C4H4I2ZnN2 (space group C2/c), on the lattice of C4H4I2HgN2
functional: LDA
calculated VBM–CBM gap: 1.5 eV

intermetallic CrFeIr2 (space group Pmmm), +1% biaxial strain in the (001) plane
functional: LDA
calculated VBM–CBM gap: 0.0 eV

FeGeAl (space group I4mm)
functional: WC
net magnetic moment μ: 0.3 μ_B/atom

Ti4Co3IrP4 (space group P-43m)
functional: HSE
volumetric mass density: 6.901 g/cm3
mean nearest-neighbor separation: 2.353 Å
unit-cell parameter a: 5.481 Å
⟨d_NN⟩ (P site, 10-fold coordination): 2.594 Å

scandium tin fluoride (ScSnF5) (space group Immm)
functional: PET-MAD-S 1.6 (machine-learned potential)
incompressibility: 71 GPa

PtCo4Mo2GeSi4 (space group I4mm)
functional: MACE-MPA-0 (machine-learned potential)
Voigt–Reuss–Hill shear modulus: 64.32 GPa
VRH Young's modulus: 177.4 GPa
elastic stiffness c11: 315.6 GPa
elastic stiffness c12: 192.6 GPa
elastic stiffness c13: 217.9 GPa
elastic stiffness c33: 308.0 GPa

Y6CSb2S3 (space group C2/m)
functional: vdW-DF-C09
near-Fermi-level density of states (DOS, window half-width ≈ 0.4 eV): 0.309 states/eV per atom

hafnium titanium vanadium oxide (HfTi2VO8) (space group C222), +0.8% biaxial strain in the (100) plane
functional: r²SCAN
largest single-site spin moment (m_max): 0.940 μB
E(ε) − E(0): 0.893 meV atom⁻¹
mean in-plane stress σ_∥ (positive = tensile): 1.695 GPa

C14H12O8S4 (space group P-1), +2% biaxial strain in the (001) plane, other dimensions held
functional: rVV10
calculated direct band gap: 0.844 eV

rock-salt plutonium monoantimonide
functional: PBEsol+SOC
near-Fermi-level density of states (DOS, window half-width ≈ 0.2 eV): 3.463 states/eV per atom
largest single-site spin moment (m_max): 4.618 μB
maximum absolute site-resolved orbital moment m_orb: 2.995 μB
experimental value: ordered moment 0.75 μB (single crystal, for Pu, neutron diffraction)

manganese nickel sulfide (MnNiS2) (space group R-3m)
functional: GGA-PBEsol
near-Fermi-level density of states (DOS, window half-width ≈ 0.2 eV): 0.903 states/eV per atom
Fermi velocity averaged over the Fermi surface: 2.100 10⁵ m/s
spin polarisation near the Fermi level: -8.94 %
largest single-site spin moment (m_max): 1.952 μB
orbital magnetic moment of the most magnetic element: 0.004 μB

C18H10Cl2O2S2 (space group P-1)
functional: rVV10
harmonic mean of the directional hole effective masses: 5.554 m_e

NbMoCo (space group Cm), Cm order
functional: GGA-PBEsol
near-Fermi-level density of states (DOS, window half-width ≈ 0.4 eV): 1.038 states/eV per atom
energy per atom referenced to the I4mm atomic arrangement: 88.17 meV atom⁻¹

Pd2Pt2Ni7 (space group C2/m), on the lattice of Co2Pt2Ni7
functional: r²SCAN
near-Fermi-level density of states (DOS, window half-width ≈ 0.4 eV): 1.075 states/eV per atom
spin polarisation near the Fermi level: -69.53 %
largest single-site spin moment (m_max): 0.817 μB

calcium cobalt carbide (CaCoC) (space group P4/nmm)
functional: LDA
near-Fermi-level density of states (DOS, window half-width ≈ 0.2 eV): 0.438 states/eV per atom

Ti3TaCo4Ga4 (space group Pmm2)
functional: MACE-MPA-0 (machine-learned potential)
formation energy: -0.3 eV atom⁻¹